| Crystal | Space group | Case | Functional | Remark | Volume [Å³ per atom] | measured |
|---|---|---|---|---|---|---|
| As2BIn4Sb3 | Cm | - | PBE+D3(BJ) | - | 28.8 | - |
| Mn3Pt2W3 | P-6m2 | - | GGA-PBEsol | - | 13.7 | - |
| F6NiRb2 | Fm-3m | - | AM05 | - | 17.6 | volume 16.83 Å³/atom (diffraction) |
| marcasite FeS2 | - | - | PET-OMAD-S (machine-learned potential) | - | 13.0 | volume 13.61 Å³/atom (diffraction) |
| TaWMo2Si8 | Cmm2 | at 3 GPa | GGA-PBE | - | 13.7 | - |
| O8TaTi3 | Immm | - | GGA-PBEsol | - | 10.8 | - |
| La5Sb3 | P63/mcm | - | PBE+D3(BJ) | - | 32.2 | - |
| hexagonal O3Y2 | P-3m1 | - | GGA-PBE | - | 13.7 | O3Y2 (Ia-3): volume 15.07 Å³/atom (298 K, diffraction) |
| Fe2CoNi | P4/mmm | - | GGA-PBEsol | - | 10.8 | - |
| Cu3Pt | Pm-3m | - | GGA-PBEsol | - | 12.4 | - |
| Sb | Im-3m | - | LDA | - | 26.0 | Sb (R-3m): volume 30.20 Å³/atom (diffraction) |
| AlB4N4P | Cm | - | LDA | - | 11.2 | - |
| As2Mg4Se | P4/mmm | - | LDA | - | 21.9 | - |
| PtRb2S2 | Immm | - | CHGNet 0.3.0 (machine-learned potential) | - | 27.6 | volume 26.33 Å³/atom (diffraction) |
| NaLuO2 | I41/amd | - | PET-OMat-S (machine-learned potential) | - | 12.9 | - |
| AlC2Nb | P4/mmm | - | TPSS | - | 10.6 | - |
| As2BIn | P3m1 | - | revPBE | - | 21.6 | - |
| grattarolaite (Fe3O7P) | R3m | biaxial ε_∥ = +2.4%, (0001) plane | GGA-PBE | not the ground state | 12.6 | unstrained Fe3O7P (R3m): volume 11.54 Å³/atom (diffraction) |
| ordered Zr0.5Ti0.5O2 | I-4m2 | biaxial ε_∥ = +1%, (001) plane | GGA-PBEsol | - | 12.9 | - |
| rocksalt CCe | - | - | PBE+D3 | - | 17.1 | - |
| Ti4Pt3NiSi8 | Pm | - | PET-OMat-S (machine-learned potential) | - | 15.4 | - |
| ordered CdS0.5Se0.5 | P-4m2 | - | r2SCAN+rVV10 | - | 26.8 | - |
| AgB2NaTe4 | I422 | - | GGA-PBE | - | 24.6 | - |
| Al3CuIrNi | Cmcm | - | SevenNet-0 (machine-learned potential) | - | 13.5 | - |
| ordered AlSe0.5S0.5 | P-6m2 | - | r2SCAN+D3(BJ) | - | 23.3 | - |
| ordered MoSi0.5Ge1.5 | Pm | biaxial ε_∥ = +3%, (001) plane | GGA-PBEsol | - | 15.8 | - |
| HfO6PbSc2 | R-3 | at 3 GPa | GGA-PBEsol | - | 13.8 | - |
| CdTe3Zn2 | C222_1 | biaxial ε_∥ = +2.25%, (100) plane | revPBE+D3 | - | 31.4 | - |
| ordered Sc0.5In0.25Al0.25N | C2/m | - | PET-OMat-S (machine-learned potential) | - | 11.1 | - |
| ordered In0.875Al0.125P0.25As0.75 | Pm | at 2 GPa | GGA-PBE | - | 27.0 | - |
| LiMg14O16Sb | P4/mmm | biaxial ε_∥ = -1.5%, (110) plane | GGA-PBEsol | - | 9.6 | - |
| HfSSe | P3m1 | - | r2SCAN+rVV10 | - | 23.7 | - |